Calculated properties

Q: What does PBE+D3 give for the (0 0 1) surface of HT-clinoenstatite magnesium metasilicate (slab thickness = 4.9 Å)?
A: The calculated smallest direct gap is 3.430 eV.
Measurements on bulk MgSiO3 (enstatite, Pbca) find a band gap of 8.8 eV (300 K, normal-incidence specular reflectance).

Task: estimate the r2SCAN+rVV10 result for a 2D slab of rhombohedral BiSbTe₃ (R3m) (3-layer-thick film).
Answer: calculated smallest direct gap 0.588 eV

Task: estimate the GLLB-SC result for Bi2O2Se (I4/mmm).
Answer: calculated smallest direct gap 2.358 eV

Task: estimate the HSE06@PBE result for a sheet of GaS (P63mc) (1 layer).
Answer: calculated smallest direct gap 3.660 eV
As measured, bulk GaS (phase not stated) has a smallest direct gap of 3.05 eV (single crystal, 77 K).

Task: estimate the DFT (PBEsol) result for the (11-20) surface of hexagonal yttrium scandium aluminum oxide Y₂ScAlO₆ (P-6m2) (slab thickness = 5.3 Å).
Answer: calculated smallest direct gap 2.996 eV

Q: What does HSE06@PBE give for the (10-10) surface of wurtzite magnesium telluride (slab thickness = 15.8 Å)?
A: The calculated smallest direct gap is 3.221 eV.
Experiment gives bulk MgTe (β, wurtzite, P63mc) a band gap of 3.49 eV (direct).

Q: What does HSE06@PBE give for the (0 0 1) surface of alpha-cristobalite silicon(IV) oxide (slab thickness = 5.3 Å)?
A: The calculated smallest direct gap is 5.241 eV.
When bulk SiO2 (P42/mnm) is measured, the optical gap is 8.75 eV (single crystal, 290 K, optical absorption threshold).

Task: estimate the B3LYP result for InGaAsSb (P3m1).
Answer: calculated smallest direct gap 0.631 eV

Task: estimate the PBE+D4 result for the (11-20) surface of rhombohedral LuAlO₃ (lutetium orthoaluminate) (R3c) (slab thickness = 10.5 Å).
Answer: calculated smallest direct gap 3.668 eV

Q: What does HSE06 hybrid DFT give for a 2D slab of monoclinic SnGeS₃ (P2₁/c) (layer count 1)?
A: The calculated smallest direct gap is 2.646 eV.
Experimentally, bulk SnGeS3 (P21/c) has a band gap of 2.23 eV.

Task: estimate the DFT-LDA result for orthorhombic dicadmium stannate.
Answer: calculated smallest direct gap 0.487 eV

Q: What does DFT (PBEsol) give for the (10-10) surface of rhombohedral magnesium calcium oxide MgCaO₂ (R-3m) (slab thickness = 4.6 Å)?
A: The calculated smallest direct gap is 1.899 eV.